Ti₂CoAuP₂ (Pmn2₁, orthorhombic) by PET-OMat-S (machine-learned potential) -> V/N 14.2 Å3/atom
monoclinic HfO₂ by PET-MAD-S 1.6 (machine-learned potential) -> V/N 11.6 Å3/atom; vs experiment: volume 11.53 Å³/atom (diffraction)
TaNbC₂ (Fd-3m, cubic) by SevenNet-0 (machine-learned potential) -> V/N 11.3 Å3/atom
MgSnO₂ (P4mm, tetragonal) by LDA -> V/N 16.6 Å3/atom
CdSnP₂ (P3m1, trigonal) by PET-MAD-S 1.6 (machine-learned potential) -> V/N 25.8 Å3/atom
CsCl-type RbBr (Pm-3m) by r²SCAN -> V/N 35.2 Å3/atom; vs experiment: RbBr (Fm-3m): volume 40.65 Å³/atom (diffraction)
Pb₄S₃Se (R-3m, rhombohedral) by GGA-PBEsol -> V/N 26.4 Å3/atom
scheelite-type AgTcO₄, +1% uniaxial strain along [001] by GGA-PBE -> V/N 14.6 Å3/atom; vs experiment: unstrained AgTcO4 (I41/a): volume 13.84 Å³/atom (100 K, diffraction)
MgCd₂ZnTe₄ (I-4, tetragonal), +1% biaxial strain in the (001) plane by GGA-PBE -> V/N 34.2 Å3/atom
Li4AlGa3O8 (P1), -1.2% biaxial strain in the (001) plane by GGA-PBEsol -> V/N 10.5 Å3/atom
tetragonal CsO₂, -2% biaxial strain in the (001) plane by SCAN -> V/N 21.9 Å3/atom; vs experiment: unstrained CsO2 (I4/mmm): volume 24.55 Å³/atom (diffraction)
WMoS2Te2 (P-6m2), +0.8% biaxial strain in the (0001) plane by rVV10 -> V/N 22.5 Å3/atom
Ba₂ScNbO₆ (P4/mmm, tetragonal) by MACE-MPA-0 (machine-learned potential) -> V/N 14.6 Å3/atom
Pb₃CdSn₂S₆ (Cmmm, orthorhombic), -1.5% biaxial strain in the (100) plane by GGA-PBEsol -> V/N 23.5 Å3/atom
AuMg (P63/mmc) by PET-OMat-S (machine-learned potential) -> V/N 21.4 Å3/atom; vs experiment: AuMg (Pm-3m): volume 17.48 Å³/atom (diffraction)
NbP (I4₁md, tetragonal), -1% biaxial strain in the (001) plane by GGA-PBEsol -> V/N 15.4 Å3/atom
CdZn2O3 (P3m1) by MACE-MPA-0 (machine-learned potential) -> V/N 13.8 Å3/atom
Al₂Ga₂SiO₈ (C2/m, monoclinic), -0.8% uniaxial strain along [100] by GGA-PBEsol -> V/N 9.9 Å3/atom
CSi7 (P-4m2) by GFN1-xTB (tight binding) -> V/N 18.8 Å3/atom
Y2GaAlN4 (Imma), Imma order with 46% unlike pairs by GGA-PBEsol -> V/N 11.6 Å3/atom
Mg₂AlNbO₆ (R3, rhombohedral), R3 order with 23% unlike pairs by GGA-PBE -> V/N 10.5 Å3/atom
ZnPb₂SnO₅ (P3m1, trigonal) by rev-vdW-DF2 -> V/N 16.0 Å3/atom
Rb₃Fe₂CoF₉ (P4/mmm, tetragonal) by PBE+U -> V/N 15.1 Å3/atom
In₆AlP₅As₂ (R3m, rhombohedral) by revPBE -> V/N 27.4 Å3/atom
HfTiO₄ (Pc, monoclinic) by r²SCAN -> V/N 10.8 Å3/atom
SiGa (I-4m2, tetragonal) by GGA-PBEsol (remark: doubtful) -> V/N 16.5 Å3/atom
Cd₄S₂SeTe (Pm, monoclinic), at 1.5 GPa by PBE+D3(BJ) -> V/N 27.5 Å3/atom
GaB₂P₃ (I-4m2, tetragonal) by LDA -> V/N 13.9 Å3/atom
LaPt3Ga2 (P6/mmm), +3% biaxial strain in the (0001) plane by GGA-PBEsol -> V/N 18.7 Å3/atom
NbW₆ (C2/m, monoclinic) by GFN1-xTB (tight binding) -> V/N 16.8 Å3/atom
BaLu₂Ni₂O₇ (C2/m, monoclinic) by PBE+U -> V/N 12.1 Å3/atom
AuCuSn₂ (Pnnm, orthorhombic) by GGA-PBEsol -> V/N 20.5 Å3/atom